Calculated properties

AgPb15Te24 (P1) by r2SCAN+rVV10 => bulk modulus K 33 GPa
MgAu2O4 (I41/amd) by r2SCAN+U+rVV10 => bulk modulus K 89 GPa
ReSi17N24 (Pm, No. 6) by r²SCAN => bulk modulus K 243 GPa
mercuric oxide (HgO) (I4/mmm, No. 139) by r²SCAN => bulk modulus K 130 GPa; vs experimental value: HgO (Pnma): bulk modulus 44 GPa (powder, high-pressure X-ray diffraction)
ζ-Ta4C3 (R-3m) by r²SCAN => bulk modulus K 303 GPa
rubidium metaborate (RbBO2) (R-3c, No. 167) by r²SCAN => bulk modulus K 33 GPa
LiHg3 (P63/mmc, No. 194) by GGA-PBEsol => bulk modulus K 44 GPa
Ba3O (Cmme, No. 67) by LDA => bulk modulus K 10 GPa
Zr3IrS (Cmcm, No. 63) by r²SCAN => bulk modulus K 140 GPa
Ba2NiO4 (I4/mmm, No. 139) by r²SCAN => bulk modulus K 97 GPa
Zr5O2 (C2/c, No. 15) by GGA-PBEsol => bulk modulus K 154 GPa
Y31TcAg32 (Im-3m, No. 229) by r²SCAN => bulk modulus K 72 GPa
SrBiFeTiO6 (P21, No. 4) by r2SCAN+U => bulk modulus K 125 GPa
NbNi12Sn3 (P4/mmm) by r²SCAN => bulk modulus K 196 GPa
Ti5VC5 (C2/m, No. 12) by GGA-PBEsol => bulk modulus K 241 GPa
Gd3(BO3)2F3 (C2/c, No. 15) by r²SCAN => bulk modulus K 137 GPa
OsZn15Sn16Sb32 (P-4, No. 81) by GGA-PBEsol => bulk modulus K 47 GPa
Ba2CrMoO6 (I4/mmm, No. 139) by r2SCAN+U => bulk modulus K 169 GPa
Cu2ZnSnTe3Se (P1, No. 1) by r²SCAN => bulk modulus K 54 GPa
BaMg2Bi2 (P-3m1, No. 164) by r²SCAN => bulk modulus K 35 GPa
Cu2MgIn2S5 (Cm) by r²SCAN => bulk modulus K 70 GPa
copper disulfide (CuS2) (Pnnm, No. 58) by r²SCAN => bulk modulus K 87 GPa; vs experimental value: CuS2 (Pa-3): bulk modulus 99 GPa (powder, synchrotron X-ray diffraction in a diamond anvil cell to 29.6 GPa)
Rb2Cu2ZrS4 (C2/m, No. 12) by r2SCAN+rVV10 => bulk modulus K 53 GPa
Li2MgSiSe4 (Pmn21, No. 31) by r²SCAN => bulk modulus K 37 GPa
Ca4Bi2O (I4/mmm) by r²SCAN => bulk modulus K 49 GPa
Y2ZrPd3Al3 (Amm2) by r2SCAN+rVV10 => bulk modulus K 116 GPa
Sr2NiTaO6 (I4/m, No. 87) by r²SCAN => bulk modulus K 168 GPa
Bi2Os2O7 pyrochlore by GGA-PBEsol => bulk modulus K 198 GPa
Fe53P (R32, No. 155) by r²SCAN => bulk modulus K 157 GPa
TbNiAl (P-62m, No. 189) by r²SCAN => bulk modulus K 98 GPa
Zr4CN (Imma, No. 74) by GGA-PBEsol => bulk modulus K 139 GPa
Sc3SnB (Pm-3m) by r²SCAN => bulk modulus K 88 GPa